First-principles data

crystal, space group, system, theory, remark, result, expt.
strontium magnesium oxide (SrMgO2), Pnma, negative charge carriers (e⁻), r2SCAN with spin–orbit coupling, -, highest power factor normalised by the relaxation time at 900 K with a Seebeck coefficient of magnitude no less than 100 microvolts per K 13 ×10¹⁰ W/(m K² s), -
rubidium cadmium zinc phosphide (Rb2CdZnP2), P-6m2, -, r2SCAN+rVV10 shifted to the HSE06 gap, -, calculated absorption onset relative to the band gap 0.71 eV; direct optical absorption onset E_onset at 10 μm⁻¹ 2.43 eV, -
MoS2Cl3, P21/c, -, HSE06, -, calculated energy band gap 2.23 eV, -
Zr-Fe-Ir-In compound ZrFeIrIn, F-43m, -, r2SCAN, -, free-carrier plasma frequency 3.21 eV; r.m.s. Fermi speed 4.44 ×10⁵ m/s; figure of merit ρ0λ 22.3 ×10⁻¹⁶ Ω m², -
CaVSb2O8, Cmmm, -, r2SCAN+U shifted to the HSE06 gap, -, calculated absorption onset relative to the band gap 1.39 eV; direct optical absorption onset E_onset at 10 μm⁻¹ 3.94 eV; optical absorption coefficient for vertical transitions at a wavelength of 589 nm 0.00 per μm; η_max of an ideal 0.5 μm thick solar cell (direct transitions only) 2.1 %, -
In2O(PO4), P-1, -, r2SCAN, -, polaron effective mass mp* (holes) 15 m0, -
strontium gallium nitride (Sr6GaN5), P63/mcm, -, HSE06 with spin–orbit coupling, -, intrinsic Seebeck coefficient at 600 K with DOS scattering -976 μV/K, -
disilicon dinitride oxide, Cmc21, "vacancy-assisted diffusion of substitutional arsenic on nitrogen sites, orthorhombic, +1 charge state", r2SCAN, "Of the many placings with an O atom on a site of N, only 15 close ones were among the starts; Another path has a saddle only 0.04 eV above this one's top, with an r2SCAN gap of just 0.7 eV", migration energy for two-dimensional diffusion in the (1 0 0) plane 5.12 eV; highest TS energy among impurity hops 4.29 eV; upper bound on the 3D migration barrier 7.38 eV, -
Ba-Ca-Pt-Ga compound BaCaPtGa, Amm2, -, r2SCAN, -, EFG tensor eigenvalue Vzz for Pt 26.5 ×10²¹ V/m²; EFG asymmetry (Pt) 0.64, -
quaternary Heusler VFeCoAl, -, -, r2SCAN with spin–orbit coupling, -, Fe orbital magnetic moment (spin quantization axis along c) 0.025 Bohr magnetons; Fe orbital moment for magnetization along the a axis 0.026 Bohr magnetons, -
K2NpI2Cl4, C2/m, -, r2SCAN+rVV10 shifted to the HSE06 gap, -, direct optical absorption onset E_onset at 1 μm⁻¹ 2.93 eV; calculated absorption onset relative to the band gap 0.20 eV; direct optical absorption onset E_onset at 10 μm⁻¹ 3.36 eV; optical absorption coefficient for vertical transitions at a wavelength of 589 nm 0.00 per μm; η_max of an ideal 0.5 μm thick solar cell (direct transitions only) 5.1 %, -
MoF4, Fmmm, -, r2SCAN with spin–orbit coupling, -, Mo orbital magnetic moment (spin quantization axis along c) -0.190 Bohr magnetons; Mo orbital moment for magnetization along the a axis -0.075 Bohr magnetons, -
BaGeSi3O9, P-6c2, "aluminum incorporated on the germanium sublattice, growth conditions giving the lowest defect formation energy", r2SCAN with HSE06 band edges, further charges may be stable, ΔHf (EF = E_VBM + Eg/2) 0.08 eV, -
rock-salt LiBr, Fm-3m, -, LAK, without LO-TO splitting, highest-frequency Γ mode without LO–TO splitting 126 cm-1, "LiBr (Fm-3m): highest zone-centre phonon = 171 cm⁻¹ (film, 295 K, far-infrared transmission minimum)"
amorphous Fe63B25C7Cr5, -, -, r2SCAN, a learned potential made the glass; the density missed its lab check, mean coordination by solid-angle shells 11.615; mean bond length by solid-angle shells 2.398 Å, -
Egyptian blue (CaCuSi4O10), -, at a temperature of 300 K, r2SCAN, -, median mean free path of heat-carrying phonons 3.7 nm; median phonon lifetime (heat-carrying modes) 1.6 ps, -
Sr4BiAsO, I4mm, -, HSE06 with spin–orbit coupling, -, intrinsic S at 600 K -95 μV/K; intrinsic S at 900 K -94 μV/K, -
NbO(AsO4), P4/n, "tungsten incorporated on the niobium sublattice, growth conditions giving the lowest defect formation energy", r2SCAN with HSE06 band edges, further charges may be stable, defect formation energy at the valence band maximum (q = +1) -2.70 eV; defect formation energy at the valence band maximum (q = 0) 1.05 eV; defect formation energy at the valence band maximum (q = -1) 4.72 eV, -
PZT 50/50, R3m, "iron interstitial, growth conditions giving the lowest defect formation energy", r2SCAN with HSE06 band edges, further charges may be stable, ΔHf (EF = E_VBM + Eg/2) 1.41 eV, -
ScVRu, Cmcm, -, r2SCAN with spin–orbit coupling, -, MAE per unit volume 0.076 MJ/m³; magnetic anisotropy energy (MAE) 0.022 meV per magnetic atom, -
bismuth indium sulfide (BiIn3S6), P21/m, negative charge carriers (e⁻), HSE06 with spin–orbit coupling, -, "Seebeck coefficient (1e+21 cm⁻³ doping, 300 K) -18 μV/K", -
CaCl2 (110) (Pnnm)/SiO2 (100) (I-42d) interface, -, -, r2SCAN+rVV10, -, work of interfacial separation 0.60 J/m²; potential step due to the interface dipole 0.64 eV, -
titanium manganese gallium carbide (TiMn2GaC2), P63/mmc, -, r2SCAN with spin–orbit coupling, -, MAE per unit volume 0.014 MJ/m³; magnetic anisotropy energy (MAE) 0.0028 meV per magnetic atom, -
"amorphous Ni-Nb alloy (38 at.% Nb, balance Ni)", -, -, r2SCAN, a learned potential made the glass; the density missed its lab check, mean coordination by solid-angle shells 12.210; mean bond length by solid-angle shells 2.668 Å, -
copper cadmium gallium telluride (CuCd2GaTe4), I-42m, -, r2SCAN+rVV10 and r2SCAN, -, polaron effective mass mp* (holes) 0.64 m0, -
BaAu2Ge2, I4/mmm, 197Au Mössbauer spectrum, r2SCAN, -, quadrupole splitting (QS) at the Au site 0.32 mm/s; EFG tensor eigenvalue Vzz for Au 3.02 ×10²¹ V/m²; EFG asymmetry (Au) 0.00, -
a-SbTe9, -, -, r2SCAN with HSE06's shift, -, calculated optical gap E_opt from Tauc extrapolation 0.727 eV; index of refraction (n) for 1550 nm light 4.683, -
Au-Sn compound AuSn, Cmcm, 197Au Mössbauer effect, r2SCAN, -, quadrupole splitting (QS) at the Au site 0.34 mm/s; EFG tensor eigenvalue Vzz for Au 3.14 ×10²¹ V/m²; EFG asymmetry (Au) 0.22, -
rutile titanium dioxide, -, "ruthenium incorporated on the titanium sublattice, growth conditions giving the lowest defect formation energy", r2SCAN with HSE06 band edges, -, ΔHf (EF = E_VBM + Eg/2) 0.35 eV, -
CrNiPt, Imm2, -, r2SCAN, -, EFG tensor eigenvalue Vzz for Pt -7.88 ×10²¹ V/m²; EFG asymmetry (Pt) 0.64, -
BiB2O4F, P32, "S on F's site, in the growth that favours it most", r2SCAN with HSE06 band edges, -, defect formation energy at the valence band maximum (q = +2) -0.58 eV, -
Ca4(CN2)N2, Pnma, at 300 K, r2SCAN, -, κL 3.4 W/m-K; phonon thermal conductivity of the isotopically pure crystal 3.4 W/m-K; polycrystalline lattice thermal conductivity (100 nm grain size) 3.0 W/m-K; lattice thermal diffusivity αL 1.7 mm²/s; specific-heat-weighted anharmonic phonon linewidth in percent of frequency 2.4, -